1. Hf2CS MAX phase: r2SCAN+rVV10 volume 14.7 Å3/atom
2. ZrCoIn intermetallic in Pmma: r2SCAN+rVV10 bulk modulus B 119 GPa
3. C1 Hf2 N4 in P-3m1, B_N defect: r2SCAN, against HSE06's band edges defect-related photoluminescence (PL) peak energy 1.13 eV, classical barrier for nonradiative carrier capture 0.43 eV
4. Bi2O2(SO4) in C2/c: a learned potential, on slabs that it relaxed and DFT didn't Wulff-averaged surface energy from slabs optimized by a machine learning interatomic potential without DFT relaxation 0.57 J/m^2, fractional contribution of the dominant facet family to the Wulff surface area, using MLFF-relaxed rather than DFT-relaxed slabs 25 %, Wulff shape flatness (MLIP-relaxed slabs, no DFT relaxation) 1.03, elongation of the Wulff construction from slabs optimized with a machine learning interatomic potential but not with DFT 1.294, sphericity of the equilibrium crystal shape from slabs relaxed with a machine-learning potential rather than DFT 0.94
5. Cd1 Cu2 Ge1 S3 Te1 in Cm, Fe_Ge defect: the study of a defect (r2SCAN, against HSE06's band edges) E_form (mid-gap Fermi level, growth conditions favoring the defect) 0.76 eV, mid-gap defect formation energy minimised over sites and allowed chemical potentials 0.76 eV
6. stannite copper zinc germanium sulfide in I-42m: HSE heat of formation -0.58 eV per atom
7. silver palladium fluoride Ag2PdF5 in C2/c: HSE calculated Eg 2.73 eV
8. Ge38 I8 N1 Sb7 in R3: HSEsol volume 22.8 Å3/atom
9. Ni2MnGa intermetallic in Fm-3m: r2SCAN+rVV10 ρ 8.47 g/cm3, formation energy with respect to competing phases 11 meV/atom, cohesion energy 4.47 eV per atom, electronic density of states at the Fermi level N(EF) 0.80 per eV per atom [measured: density 8.14 g/cm³ (L2_1, powder, 295 K, X-ray density from cell with a = 5.825 A, X-ray diffraction)]
10. Ce3Pd3Bi4 in I-43d: r2SCAN+rVV10 volume 25.3 Å3/atom
11. C1 Ce1 Mo2 Si2 in P4/mmm: r²SCAN volume 15.9 Å3/atom
12. chalcopyrite GaAlAs2: r2SCAN+rVV10 volume 22.6 Å3/atom
13. Ga4SnSb2Te in I-4: r²SCAN heat of formation -0.20 eV per atom
14. magnesium germanide Mg9Ge5 in P63/m: r²SCAN calculated Eg 0.07 eV
15. Ba(AsF6)(BF4) in Pnma, (112) surface: r²SCAN surface energy 0.28 J/m^2
16. yttrium zirconium nitride YZr3N in Pm-3m: r²SCAN volume 20.0 Å3/atom
17. Ge1 Ni1 O3 in R-3: r2SCAN+U volume 9.6 Å3/atom
18. HZO in P-4m2: HSE calculated minimum direct band gap 6.04 eV, bandgap calculated with spin–orbit coupling (SOC) 5.96 eV
19. V3SeCl7 in P3m1, (0001) surface: r²SCAN surface energy 0.03 J/m^2
20. Zr4CN3 in R-3m: r²SCAN particle elongation (Gibbs–Wulff construction) 1, degree of flatness of the equilibrium particle shape 1, relative area of the most exposed facet family in the Wulff construction 96 %, ⟨γ⟩_Wulff 1.633 J/m^2, energy of formation of a 5 nm nanocrystal -1.545 eV per atom, Wulff shape sphericity Ψ 0.81
21. SrMg2Ag in Cmcm: r²SCAN shear modulus 17 GPa, elastic modulus (E) 44 GPa
22. bismuth magnesium vanadium oxide BiMg2VO6 in Pnma: r²SCAN total magnetic moment per atom 0.00 μB/atom
23. scandium rhodium phosphide Sc2Rh5P2 in P4/mmm: r²SCAN surface energy for the energetically favored orientation and termination 1.05 J/m^2, work function of the most stable termination of the lowest-energy surface 2.75 eV
24. bismuth indium oxide BiInO2 in P63/mmc, face: (0 0 1): GGA-PBEsol ⟨γ⟩_Wulff 0.77 J/m^2, relative area of the most exposed facet family in the Wulff construction 52 %, degree of flatness of the equilibrium particle shape 1, particle elongation (Gibbs–Wulff construction) 1.27, Wulff shape sphericity Ψ 0.93, energy of formation of a 5 nm nanocrystal -1.154 eV per atom
25. hexagonal yttrium indium oxide in P63cm: HSE06 with spin-orbit coupling where it matters, over all directions electron band mass 0.41 m₀
26. rhodochrosite (manganese carbonate): HSE highest magnetic moment on any atom 4.33 Bohr magnetons, magnetisation μ0M 0.00 T, energy change from FM to the most stable non-FM ordering -13 meV per magnetic atom [measured: ordered moment 5 μB (calcite, for Mn)]
27. Mg3Ti9O20 in Cm: r²SCAN shear modulus 75 GPa, elastic modulus (E) 198 GPa
28. Li2Cd2O3 in R-3m: r²SCAN calculated Eg 1.58 eV
29. platinum scandium oxide Pt2Sc2O7 in Fd-3m, pH: 7, window: potential: a Pourbaix diagram (r2SCAN, with tabulated energies of ions and oxides) Pourbaix decomposition energy at pH 7 and 0 V 0.67 eV per atom, fraction of non-O, non-H atoms dissolved or released as gas at pH 7 and 0 V 0.00 %, volume of O-bearing solid corrosion products normalized to the volume of material consumed (pH 7, 0 V) 0.5, lower bound of the Pourbaix stability window at pH 7 0.92 V, upper potential limit of stability in water at pH 7 2.50 V
30. scandium aluminum oxide Sc3AlO6 in R-3, (21-34)-oriented surface: HSE06, as a correction to r2SCAN HSE06 electron affinity 0.71 eV, HSE06 E_vac − E_VBM at the most stable surface 7.02 eV
31. silver zinc pyrophosphate in P42/mnm: r²SCAN surface oxygen vacancy formation energy 3.40 eV
32. double perovskite tricalcium tungstate(10-1) surface: r²SCAN surface energy 1.15 J/m^2